How well do first-principles methods describe Na2Al2As3 (P21/c)?

Volume. Calculations give 22.72 Å³/atom with r²SCAN, 22.42 Å³/atom with GGA-PBEsol, 22.8 Å³/atom with HSE and 22.8 Å³/atom with PET-MAD-S 1.6 (machine-learned potential). Measurements give 22.70 Å³/atom (diffraction).